DFT results

Crystal, Space group, Case, Functional, Remark, Result, measured
InAlN2, R3m, "(11-20) surface, 5.0 Å film", PBEsol, -, surface formation energy 1.71 J/m^2, -
BiSbS3, "R3m, No. 160", "sheet, 2 ML", PBE+D3(BJ), -, cleaving energy 0.36 J/m^2, -
RbSn2AsBr2, "P-6m2, No. 187", "Cl_Br, 1 in every 8 substituted", HSE06, -, calculated ε(lowest unoccupied) − ε(highest occupied) 0.294 eV, -
ordered Si0.5Ge0.5, "P1, No. 1", "Bi_Ge (site 4 of 4), 1 in every 16 substituted", PBEsol, -, a 3.945 angstrom; b 6.842 angstrom; c-axis lattice parameter 6.874 angstrom; ⟨d⟩ from the doped site to its 4 NNs 2.673 angstrom; relative change in volume per atom 1.903 %, -
magnesium cadmium mercury selenide (MgCdHgSe3), "P3m1, No. 156", -, r2SCAN, -, a 4.313 angstrom; c-axis lattice parameter 10.51 angstrom, -
SnGe2N4, "Imma, No. 74", "Si_N (next to 3 Ge and 1 Sn), 1 in every 16 substituted", SevenNet-l3i5 (machine-learned potential), -, ΔE_sub 1.68 eV, -
α-germanium nitride, -, "neutral V_N (site 1 of 4), 28-atom cell, N-rich growth conditions", PBEsol, -, E_form 2.89 eV, -
ordered In0.5Ga0.25Al0.25N, "Pm, No. 6", -, PET-OMAD-S (machine-learned potential), -, Hill shear modulus 74.86 GPa; isotropic Young's modulus in the Voigt–Reuss–Hill (VRH) scheme 193.9 GPa; enthalpy of mixing ΔH_mix from the Pm end members Ga3AlN4 and In3AlN4 -2.480 meV/atom; Hill-averaged Poisson ratio 0.295; calculated Vickers hardness (empirical relation) 11.30 GPa; longitudinal sound velocity vl (polycrystalline) 6.509 km/s, -
ordered Al0.75Ga0.25N, "Pm-3m, No. 221", "neutral V_Ga, 32-atom supercell", LDA, "doubtful: the moment doesn't fit the electron count, so bands are partly filled on this k-mesh", net magnetic moment of the simulation cell (spin only) 0.807 μB; maximum local spin moment 0.074 μB, -
cerium hafnium oxide (Ce3HfO8), "Pm-3m, No. 221", -, PBEsol, -, maximum phonon frequency at Γ (simulation cell) 605.3 cm-1, -
TaMo2 intermetallic, "Fmmm, No. 69", -, r²SCAN+SOC, -, N(E) within ~0.2 eV of EF 0.482 states/eV per atom; average band velocity magnitude at EF 7.774 10⁵ m/s, -
ZnH2O2, -, "neutral V_O in a sheet, 35-atom supercell", r2SCAN, doubtful, E_vac − E_VBM 3.93 eV, -
3R-molybdenum diselenide, "R3m, No. 160", -, LDA, -, cell volume per atom 19.6 Å³/atom, -
TiPdSi2, Pmn21, "(010) surface, 11.4 Å film", r2SCAN, -, workfunction 4.62 eV, -
(010) monoclinic KO3Cl surface, -, 14.0 Å thin film, HSE06@PBE, -, E_vac − E_VBM 7.78 eV, -
SnPtSSe3, "Pm, No. 6", "sheet, 1L", rev-vdW-DF2, doubtful, electron affinity (EA) 4.80 eV, -
M'-YTaO4, P2/c, "(010) surface, 16.3 Å film", PW91, -, E_vac − E_VBM 7.40 eV, -
(010) In3P2Sb surface, "Imm2, No. 44", 19.3 Å thin film, rSCAN, -, E_vac − E_VBM 4.83 eV, -
CuAu-ordered Ga0.5Al0.5As, "P-4m2, No. 115", "Se_As, 1 in every 16 substituted", revPBE+D3, -, calculated width of the largest electronic gap close to EF 0.994 eV; calculated ε(lowest unoccupied) − ε(highest occupied) 0.000 eV, -
(001) MoAlB MAB phase surface, -, 6.2 Å thin film, vdW-DF, -, N(E) within ~0.2 eV of EF 0.702 states/eV per atom, -
ordered As2S1.5Se1.5, "Cm, No. 8", "sheet, 2 ML", HSE06@PBE, doubtful, electron affinity (EA) 4.25 eV, -
NiCuO4, Imma, -, PBEsol, -, maximum local spin moment 0.259 μB, -
NbVO5, Pnma, "Sn substituting for V, 1 in 4", PBEsol, doubtful, ΔE_sub 6.02 eV, -
ZrTi2PtSi4, Pm, "Al substituting for Si (site 1 of 4), 1 in 16", revTPSS, -, N(E) within ~0.4 eV of EF 0.578 states/eV per atom, -
(0001) ilmenite zinc metastannate surface, -, 14.3 Å thin film, PBEsol, -, calculated Eg 1.56 eV, "bulk ZnSnO3 (R-3): optical gap = 3.7 eV (at an unstated temperature, by optical absorption)"
Zr5CN4, "C2/m, No. 12", -, PET-OMAD-S (machine-learned potential), without LO-TO splitting, highest-frequency Γ mode without LO–TO splitting 596 cm-1, -
Te6O11Br2, "Cmcm, No. 63", "Al_Te (3-fold site), 1 in every 12 substituted", r²SCAN+rVV10, -, net magnetic moment of the simulation cell (spin only) 0.998 μB; maximum local spin moment 0.109 μB, -
(110) chalcopyrite copper aluminum disulfide surface, "I-42d, No. 122", 5.7 Å thin film, r²SCAN+D3(BJ), -, calculated Eg 1.32 eV, bulk CuAlS2 (I-42d): band gap = 3.5 eV (optical absorption and thermoreflectance)
rutile-type zirconium dioxide, -, "neutral O_i, 24-atom cell, Zr-rich growth conditions", PET-OMat-S (machine-learned potential), -, E_form 6.43 eV, -
chromium manganese telluride (CrMnTe2), "P-3m1, No. 164", -, PBE, -, N(E) within ~0.2 eV of EF 0.618 states/eV per atom; average band velocity magnitude at EF 3.618 10⁵ m/s; near-EF spin polarization 10.68 %; maximum local spin moment 3.819 μB, -
Ru3Pt intermetallic, "Imm2, No. 44", "(100) slab, 5.4 Å thin film", PBEsol, -, mean NN distance 2.528 angstrom; film thickness (nucleus to nucleus) 4.141 angstrom; closest atom–atom distance 2.484 angstrom, -
HfZrSi4, Pmma, "(100) surface, 7.3 Å film", PET-MAD-S 1.6 (machine-learned potential), -, surface formation energy 1.73 J/m^2, -